Q: What does DFT-HSE06 give for MgGeO3 [Pbca] (biaxial ε_∥ = -2.25%, (001) plane)?
A: The mean atomic volume is 11 Å³ per atom.
In experiments on unstrained MgGeO3 (C2/c), the volume is 10.88 Å³/atom (293 K, diffraction).

Task: estimate the MACE-MPA-0 (machine-learned potential) result for NaSrSb [P63/mmc].
Answer: softest optical mode frequency at q = 0 (negative if unstable) 52.20 cm-1

Task: estimate the DFT-HSE06 result for PtRe2Se2Te4 [P-6m2] (remark: doubtful: it includes the strain energy of another functional's geometry).
Answer: ΔE_f 0.1 eV per atom

Task: estimate the DFT-PBEsol result for InSnPS6 [R3] (using the BiSnPS6 cell parameters).
Answer: calculated direct band gap 0.710 eV

Task: estimate the PET-OMAD-S+D3(BJ) (machine-learned potential) result for C14H8Se2 [P21/c] (at 1.5 GPa).
Answer: mean atomic volume 10 Å³ per atom
In experiments on C14H8Se2 (P21/c) at ambient pressure, the volume is 12.07 Å³/atom (298 K, diffraction).

Task: estimate the r²SCAN+D3(BJ) result for C2H6Cl5SeTa [Cmc2_1] (applied [001]–[100] shear of +2.25%).
Answer: mean nearest-neighbor separation 1.636 Å, shortest H nearest-neighbour distance 1.085 Å and longest H bond length in the first coordination shell 1.087 Å

Task: estimate the HSEsol result for LaFe3O4 [Pm-3n] (on the lattice of LaAg3O4).
Answer: net spin moment 1.4 μB per atom

Q: What does r²SCAN+rVV10 give for C16Co2F24S8 [P-1]?
A: The lattice parameter a is 7.859 Å, the unit-cell edge length b is 9.497 Å, the unit-cell parameter c is 9.835 Å, the ρ is 2.469 g/cm^3 and the mean nearest-neighbor separation is 1.434 Å.

Q: What does PET-OMat-S (machine-learned potential) give for UNiBi2 [P4/nmm] (remark: not the ground state)?
A: The compression modulus is 69 GPa.

Task: estimate the TASK result for B6As5Sb [Pm] (remark: doubtful).
Answer: conduction-band effective mass 0.28 m_0

Task: estimate the DFT-HSE06 result for AgTmS2 [R-3m] (remark: doubtful: the cells may be in different spin or electronic states, so their differences needn't come from the stated change).
Answer: calculated band gap E_g 0.0 eV

Task: estimate the BEEF-vdW result for In4Al2NSb5 [Pm].
Answer: calculated band gap E_g 0.0 eV

Q: What does PET-OMAD-S (machine-learned potential) give for Sc4AuAg2Cd [R-3m] (remark: without LO-TO splitting)?
A: The highest optical phonon frequency at Γ is 214 cm-1.

Task: estimate the revPBE0 result for BaB6 [Pm-3m].
Answer: mean atomic volume 11 Å³ per atom
When it is measured, the volume is 11.11 Å³/atom (diffraction).

Q: What does DFT-r2SCAN give for Ge3SnHf2O9 [P4/mmm] (at 1.5 GPa)?
A: The lattice parameter a is 4.046 Å, the unit-cell parameter c is 12.07 Å, the ρ is 7.041 g/cm^3, the mean nearest-neighbor separation is 2.177 Å and the average of the 12 shortest interatomic distances from the Ge site is 2.855 Å.

Q: What does r²SCAN+rVV10 give for MnSe [P-3m1] (biaxial ε_∥ = +2%, (0001) plane)?
A: The net spin moment is 0.0 μB per atom.

Task: estimate the DFT-PBEsol result for Cd2GeO4 [I-42d].
Answer: compression modulus 78 GPa

Q: What does DFT-r2SCAN give for GeV2C2Sn [I-4m2]?
A: The mean atomic volume is 16 Å³ per atom.

Q: What does DFT-HSE06 give for MnZnCd2In3 [C2/m] (remark: doubtful)?
A: The DOS near E_F (about ±0.2 eV) is 0.391 states/eV per atom.

Q: What does DFT-r2SCAN give for Ge2SnS2Te [P3m1]?
A: The conduction-band effective mass is 0.24 m_0.

Q: What does MACE-MPA-0 (machine-learned potential) give for Y5NiSe4 [I4/m] (biaxial ε_∥ = +0.8%, (001) plane)?
A: The energy difference ΔE with respect to the unstrained lattice is 1.405 meV per atom and the direction-averaged in-plane stress σ_ip (positive for tension) is 1.132 GPa.

Task: estimate the DFT-r2SCAN result for K4CdZnSn2 [Cm].
Answer: ρ 3.238 g/cm^3, mean nearest-neighbor separation 3.176 Å, lattice parameter a 15.35 Å, unit-cell edge length b 10.88 Å, unit-cell parameter c 10.55 Å and β angle of the conventional unit cell 93.72 °

Task: estimate the PBEsol+D3 result for BeZn2Se2Te [P3m1].
Answer: calculated direct band gap 0.651 eV

Q: What does Stillinger-Weber (force field) give for Hg2ZnSeTe2 [P3m1]?
A: The mean atomic volume is 30 Å³ per atom.

Task: estimate the PET-MAD-S 1.6 (machine-learned potential) result for Hg3Zn5S6Se2 [P3m1].
Answer: ΔE_f -0.7 eV per atom

Q: What does DFT-r2SCAN give for ZrNi2In5 [I4/mmm]?
A: The DOS near E_F (about ±0.2 eV) is 0.360 states/eV per atom.

Q: What does MACE-MPA-0 (machine-learned potential) give for Al4Ni3Ag [P-4m2]?
A: The mean atomic volume is 13 Å³ per atom.

Task: estimate the GLLB-SC result for InSe2 [P1].
Answer: calculated direct band gap 1.485 eV

Q: What does HSE12s give for WRu4 [I4/m] (remark: without LO-TO splitting)?
A: The highest optical phonon frequency at Γ is 250 cm-1.

Q: What does DFT-PBEsol give for L12 FePd3 [Pm-3m] (at 7.5 GPa) (remark: doubtful)?
A: The mean Fermi velocity ⟨v_F⟩ is 2.753 10⁵ m/s.

Q: What does MACE-MPA-0 (machine-learned potential) give for V2CoAuNi8 [P-4m2]?
A: The c44 is 106.6 GPa, the isotropic Poisson ratio (VRH) is 0.304, the longitudinal wave speed c_L in a polycrystal is 5.963 km s⁻¹, the aggregate shear-wave velocity V_S is 3.165 km s⁻¹ and the Debye temperature Θ_D from the average sound velocity is 459.7 K.

Q: What does DFT-r2SCAN give for Fe4MnCoPt4Ni2 [P4mm]?
A: The ΔE_f is -0.2 eV per atom.